[PBE] ordered FeHg0.5Cd0.5 (No. 225) (remark: not the ground state): calculated band gap = 0.00 eV
[PBE] CsCl-type CoSi: near-Fermi-level density of states (DOS, window half-width ≈ 0.2 eV) = 0.835 states/eV per atom, Fermi velocity averaged over the Fermi surface = 2.540 10⁵ m/s, spin polarization ratio near the Fermi energy = -57.73 %, maximum spin magnetic moment on a single atom = 0.579 Bohr magnetons
[PBEsol] CN2Zr3 (No. 164): lattice parameter a = 3.252 Å, unit-cell parameter c = 7.937 Å, density ρ = 7.164 g cm⁻³, nearest-neighbor distance averaged over all atoms = 2.282 Å, distance from nitrogen to the closest atom in its first coordination shell = 2.273 Å, maximum distance from N to its first-shell neighbors = 2.327 Å
[r2SCAN] Li3Ag5O4 (C2/m): V/N = 14.7 Å³/atom
[r2SCAN] LiNaNb2O6 (No. 146): electron band mass = 1.37 m0
[PBEsol0] AsCs2SeY (No. 187): calculated band gap = 0.89 eV
[PET-OMAD-S (machine-learned potential)] cubic BaSi2 (No. 213): V/N = 24.8 Å³/atom [experiment: BaSi2 (P-3m1): volume 25.20 Å³/atom (diffraction)]
[r2SCAN] HgY (No. 166): V/N = 27.9 Å³/atom [experiment: HgY (Pm-3m): volume 24.96 Å³/atom (diffraction)]
[r2SCAN] Ta2W3CN4 (Amm2), -0.5% uniaxial strain along [001]: near-Fermi-level density of states (DOS, window half-width ≈ 0.2 eV) = 0.321 states/eV per atom
[AM05] Pb2LaNbO6 (C2/m): calculated band gap = 1.91 eV
[PBE] rock-salt PbTe (Fm-3m), -1.2% uniaxial strain along [001]: strain energy per atom = 1.883 meV per atom, uniaxial stress σ (positive in tension) = -1.417 GPa
[MACE-MPA-0 (machine-learned potential)] Ni3Sb2Sn2 (No. 8): formation energy = -0.21 eV per atom
[PBEsol] rhombohedral BaO3Ti, under biaxial strain of +1.6% in the (10-10) plane: calculated band gap = 2.52 eV [experiment: BaO3Ti (P4mm): band gap 3.3 eV (n-type)]
[PBE] Li2Zn (No. 160), with the lattice vectors of Li2Ag: calculated band gap = 0.00 eV
[PBEsol] Ce3O8Zr (No. 15), under biaxial strain of +2.4% in the (010) plane: maximum distance from O to its first-shell neighbors = 2.810 Å, (010) out-of-plane strain = -1.085 %
[MACE-MPA-0 (machine-learned potential)] ordered Ga0.6Al0.4Sb (No. 160), +1.5% axial strain in the [1-100] direction: strain energy per atom = 1.428 meV per atom, uniaxial stress σ (positive in tension) = 1.031 GPa
[PET-OMat-S+D3(BJ) (machine-learned potential)] marcasite-type RuSb2 (Pnnm), +2% biaxial strain in the (001) plane: strain energy per atom = 16.58 meV per atom, mean biaxial stress (tension positive) = 5.987 GPa
[revPBE] AlO3Y (No. 167): calculated band gap = 5.08 eV
[SevenNet-l3i5 (machine-learned potential)] BiGaO3 (No. 12): formation energy = -1.39 eV per atom
[PBEsol] InAl6P5As2 (Imm2): formation energy = -0.48 eV per atom
[r2SCAN] HfPtSe2Te2 (P2/m), at 1.5 GPa: lattice parameter a = 6.388 Å, lattice constant b = 3.840 Å, unit-cell parameter c = 6.214 Å, density ρ = 8.572 g cm⁻³, nearest-neighbor distance averaged over all atoms = 2.635 Å, distance from platinum to the closest atom in its first coordination shell = 2.547 Å
[r²SCAN+rVV10] hexagonal close-packed La: B_0 = 25 GPa [experiment: La (dhcp, P63/mmc): bulk modulus 24.3 GPa]
[PBE] Al3CoSc2 (No. 194): maximum spin magnetic moment on a single atom = 0.000 Bohr magnetons
[PBEsol] ordered Si0.5Ge0.5 (No. 156), under biaxial strain of -0.75% in the (0001) plane: lowest zone-centre optic mode frequency (negative when imaginary) = 68.86 cm^-1
[r2SCAN] GeLi2MoO6 (No. 148), at p = 4 GPa: lattice parameter a = 4.968 Å, unit-cell parameter c = 13.00 Å, density ρ = 4.991 g cm⁻³, nearest-neighbor distance averaged over all atoms = 1.891 Å, distance from molybdenum to the closest atom in its first coordination shell = 1.904 Å, maximum distance from Mo to its first-shell neighbors = 1.904 Å
[LAK] Ge2Ni3PdSi2 (No. 6): near-Fermi-level density of states (DOS, window half-width ≈ 0.2 eV) = 0.275 states/eV per atom
[PET-MAD-S 1.6 (machine-learned potential)] GeS (No. 194) (remark: doubtful: it includes the strain energy of another functional's geometry): formation energy = -0.10 eV per atom [experiment: GeS (Pnma): formation enthalpy -69 kJ/mol (298 K)]
[RPBE] ReSeTe, sheet: near-Fermi-level density of states (DOS, window half-width ≈ 0.2 eV) = 0.355 states/eV per atom
[PBEsol] AgSi2 (No. 140), with the lattice vectors of CuSi2: nearest-neighbor distance averaged over all atoms = 2.328 Å, mean distance between the silver site and the 10 closest atoms = 2.522 Å
[PBEsol] GeTe, 2D slab, biaxial in-plane strain ε = +1.5%: hole conductivity effective mass (directional harmonic mean) = 0.114 m0, strain energy per atom = 3.921 meV per atom, mean normal membrane stress (tension positive) = 0.928 N/m
[LDA] Cs2F6NaSc (No. 225): density ρ = 4.696 g cm⁻³, nearest-neighbor distance averaged over all atoms = 2.242 Å, lattice parameter a = 8.587 Å, mean distance between the scandium site and the 6 closest atoms = 2.007 Å [experiment: a = 8.853 Å (cubic, perovskite-related)]
[PBE] N2SiZn (No. 160), under biaxial strain of -3% in the (0001) plane: (0001) out-of-plane strain = 1.456 %